First-principles data

We ran BLYP on V_Bi^{×} (site 1 of 2) in Sc4AsBi3 [Cmmm, orthorhombic] (32-atom supercell, referenced to the pure elements) (remark: doubtful: it includes the strain energy of another functional's geometry) and found that its ΔE_f is 1.8 eV.

When As_N (next to 2 Al and 2 Ga) in Ga2Al2NP3 [Pm, monoclinic] (substituted fraction x = 1/4) is calculated with r²SCAN+D3(BJ), the substitutional energy is -0.1 eV.

We ran HSE06 on Fe_Cu^{×} in Ti2FeRh2CuAl2 [P-4m2, tetragonal] (32-atom simulation cell) and found that its mean density of states in a window of roughly ±0.4 eV centred on E_F is 0.208 states/eV per atom.

We ran PBEsol on the (110) surface of Ni2AgAl3 [P4/mmm, tetragonal] (4.1 Å thin film) (remark: doubtful) and found that its mean density of states in a window of roughly ±0.2 eV centred on E_F is 0.510 states/eV per atom.

When a (100) film of IrZn8 (about 8 Å thick ({110} on the underlying cubic axes), with Ag for the outermost Zn) is calculated with HSE06, the mean density of states in a window of roughly ±0.2 eV centred on E_F is 0.264 states/eV per atom.

When TaO2I [Cmcm, orthorhombic] is calculated with SCAN, the calculated energy gap is 1.0 eV.

When Al_i^{×} in La2CuAl3 [P63/mmc, hexagonal] (36-atom simulation cell) is calculated with r²SCAN+SOC, the mean density of states in a window of roughly ±0.4 eV centred on E_F is 0.492 states/eV per atom.

We ran MACE-MPA-0 (machine-learned potential) on K4InGa3S8 [P1] and found that its G_H is 14.10 GPa, its E_VRH is 36.10 GPa, its maximum phonon frequency at Γ (simulation cell) is 364.7 1/cm, its mixing enthalpy with respect to Pna21 KInS2 and Pna21 KGaS2 is 1.773 meV per atom, its Poisson's ratio (Voigt–Reuss–Hill average) is 0.280 and its longitudinal wave velocity of the polycrystalline aggregate is 4.058 km/s.

We ran AM05 on Pt_Rh (12-fold site) in YRh3P [I4mm, tetragonal] (substituted fraction x = 1/15) and found that its mean density of states in a window of roughly ±0.4 eV centred on E_F is 0.580 states/eV per atom.

When Cu_As^{×} in popovite (Cu5As2O10) (34-atom simulation cell) is calculated with r²SCAN+rVV10, the net spin magnetisation per cell is 10 μB and the maximum atom-resolved spin moment is 0.707 μB.

When SrPtCuGa2 [P4/nmm, tetragonal] is calculated with r2SCAN, the mean density of states in a window of roughly ±0.4 eV centred on E_F is 0.431 states/eV per atom.

We ran WC on AgF2H [R-3m, rhombohedral] (remark: doubtful: it includes the strain energy of another functional's geometry) and found that its formation energy is -1.3 eV per atom.

We ran OFR2 on β-erbium disilicate and found that its maximum atom-resolved spin moment is 2.888 μB. Measurements on Er2Si2O7 (C2/m) find an ordered moment of 6.61 μB (C-type thortveitite, monoclinic, for Er, 0.32 K, neutron powder diffraction).

When the (100) surface of SrLa2S2F4 [I4/mmm, tetragonal] (8.0 Å thin film) is calculated with PBEsol, the specific surface energy is 0.7 J/m².

We ran PBEsol on the (100) surface of Fe2CoPdNi2 [C2/m] (15.1 Å film) and found that its magnetic moment is 1.5 μB per atom.

When the (10-10) surface of CrNi5 [P-62m, hexagonal] (7.4 Å thin film) is calculated with HSE06, the calculated energy gap is 0.0 eV.

We ran PBEsol on ordered CsAuI0.75Br2.25 [Amm2, orthorhombic] (remark: doubtful) and found that its mixing enthalpy with respect to I4/mmm CsAuBr3 and I4/mmm CsAuI3 is -3.572 meV per atom.

We ran PBEsol on FrTl2In [P21/m, monoclinic] and found that its unit cell dimension a is 6.913 Å, its lattice parameter b is 4.933 Å and its unit-cell edge length c is 9.200 Å.

When Pt substituting for Ni in Ir3Ni [P4/mmm] (1 in 8) is calculated with r2SCAN, the substitutional energy is 0.3 eV.

We ran HSE06 on Ga substituting for Al in Y4AlS3 [Cmmm] (1 in 4) and found that its substitutional energy is -1.0 eV.

We ran HISS on potassium dichloroiodate [R-3m, rhombohedral] and found that its calculated largest energy gap near the Fermi level is 3.765 eV and its calculated energy separation between the highest filled and lowest empty states is 3.765 eV.

When Se_B^{×} in K2B2Se7 [P-1, triclinic] (44-atom supercell, referenced to the pure elements) is calculated with MACE-MPA-0 (machine-learned potential), the ΔE_f is 1.8 eV.

We ran r²SCAN+SOC on the (11-20) surface of MgVN2 [R-3m, rhombohedral] (5.8 Å thin film) and found that its magnetic moment is 0.2 μB per atom.

We ran r2SCAN on Sb substituting for Cd in CdHg2Se3 [Cc] (16.7% Sb) and found that its unit cell dimension a is 7.593 Å, its lattice parameter b is 13.05 Å, its unit-cell edge length c is 7.623 Å, its avg. dopant–NN distance (4 neighbors) is 2.778 Å and its volumetric strain based on volume per atom is 1.346 %.